Calculated properties

Compound, Space group, System, Method, Remark, Result, expt.
PbSb2O6, P-31m, +2.4% biaxial strain in the (10-10) plane, DFT-PBEsol, -, CBM effective mass 0.39 mₑ, -
Sr3Ti2NbO9, P4/mmm, -, DFT (r2SCAN), doubtful: it includes the strain energy of another functional's geometry, ΔEf -3.34 eV per atom, -
InGa2As3, Imm2, -, DFT-PBEsol, -, volume 24.8 A^3/atom, -
HfZrSi₂S₈, #119, -, DFT (r2SCAN), -, calculated E_gap 1.97 eV, -
cubic perovskite PTO, -, -, DFT-PBEsol, -, volume 12.0 A^3/atom, "PbTiO3 (P4mm): volume = 12.66 Å³/atom (90 K, diffraction)"
rock-salt germanium carbide, -, -3% biaxial strain parallel to (001), GFN1-xTB (tight binding), -, min. optical phonon freq. at Γ (imag. as negative) -401.9 cm-1, -
Sm₆Co₂Al, #71, -, DFT-PBE, -, volume 26.0 A^3/atom, -
W2Mo2S5Te3, Cm, -, PBE+D3(BJ), -, hole eff. mass (directional harmonic avg.) 1.216 mₑ, -
nickel disilicide, #225, -2.4% [001] uniaxial strain, GFN1-xTB (tight binding), -, volume 15.0 A^3/atom, unstrained NiSi2 (Fm-3m): volume = 13.17 Å³/atom (diffraction)
AuFeOTe, #67, -, DFT-PBE, "doubtful: the average over energy may be far from the value at the Fermi level itself, and can even change the other way", density of electronic states g(E) within roughly 0.4 eV on either side of the Fermi level 0.726 states/eV per atom, -
wurtzite aluminum arsenide, -, -, GW (G0W0@PBEsol), -, calculated Eg^dir 2.403 eV, AlAs (F-43m): smallest direct gap = 3.1 eV
titanium disilicide, #225, -, DFT-PBE, -, total DOS at the Fermi energy 1.342 states/eV per atom; mean Fermi velocity ⟨vF⟩ 3.167 10⁵ m/s, -
PtAg, #187, +2.25% [0001] uniaxial strain, PET-OMat-S (machine-learned potential), -, volume 16.6 A^3/atom, -
Ag₂MgPb, #194, -, LAK, -, density of electronic states g(E) within roughly 0.2 eV on either side of the Fermi level 0.214 states/eV per atom, -
W₂MoS₆, -, "2D sheet, in-plane uniaxial ε = +0.8%, ⊥ shortest lattice translation", DFT-PBEsol, -, EA 4.00 eV, -
tellurium trioxide, #167, under +2.25% shear between [0001] and [112̄0], DFT-PBEsol, without LO-TO splitting, top zone-centre optical mode 788 cm-1, -
ordered Ga₀.₅Al₀.₅Bi, #156, -, DFT-PBEsol, -, density of electronic states g(E) within roughly 0.2 eV on either side of the Fermi level 0.045 states/eV per atom, -
Na₂TaNbO₆, #123, -, DFT-PBEsol, doubtful, hole eff. mass (directional harmonic avg.) 1.633 mₑ, -
NaVS₂, #166, with the lattice vectors of NaVSe₂, DFT (r2SCAN), -, largest on-site spin moment 1.903 μ_B, -
ordered Mg₀.₅Zn₀.₅O, #156, -3% biaxial strain parallel to (0001), TASK, -, calculated E_gap 3.36 eV, Mg0.5Zn0.5O (alloy): band gap = 4.5 eV (film)
GaAl₂NP₂, #119, -, hybrid DFT (HSE06), -, calculated Eg^dir 1.140 eV, -
TiSnS₄, -, 2D sheet, DFT-PBE, doubtful: the gap is so narrow that the bands may be crossed or inverted, calculated E_gap 0.09 eV, -
NbRh₂CuAl₈, #65, -, MACE-MPA-0 (machine-learned potential), -, bulk modulus B0 113 GPa, -
TiSiC₂, #156, -, hybrid DFT (HSE06), -, calculated E_gap 1.73 eV, -
ordered Sn₀.₄Ge₀.₆, #8, +1.5% biaxial strain parallel to (001), DFT (r2SCAN), -, density of electronic states g(E) within roughly 0.2 eV on either side of the Fermi level 0.030 states/eV per atom; strain energy per atom 3.945 meV per atom; mean in-plane stress (negative in compression) 1.620 GPa, -
Li2SbAsO6, R-3, R-3 order with 100% unlike pairs, SevenNet-l3i5 (machine-learned potential), -, volume 11.0 A^3/atom, -
AgCu3Ni2Sn2, Pmm2, -, DFT (r2SCAN), -, maximum distance from Ag to its first-shell neighbors 2.842 Å, -
BST50, #8, under +5.4% shear between [100] and [010], DFT-PBE, -, average nearest-neighbor distance 2.048 Å; shortest bond length from Sr to its first coordination sphere 2.645 Å; maximum distance from Sr to its first-shell neighbors 3.052 Å, -
gold(I) bromide, #141, at a pressure of 4 GPa, PBE+D3, -, CBM effective mass 0.15 mₑ, -
ordered Cd₀.₅Hg₀.₅S, #115, under +2.25% shear between [110] and [001], Stillinger-Weber (force field), without LO-TO splitting, top zone-centre optical mode 368 cm-1, -
ordered Ge₀.₉Si₀.₁, #160, -, DFT-PBEsol, -, min. optical phonon freq. at Γ (imag. as negative) 45.31 cm-1, -
Ta2Si2CGe3, Cmm2, at 4 GPa, DFT (LDA), -, calculated E_gap 0.00 eV, -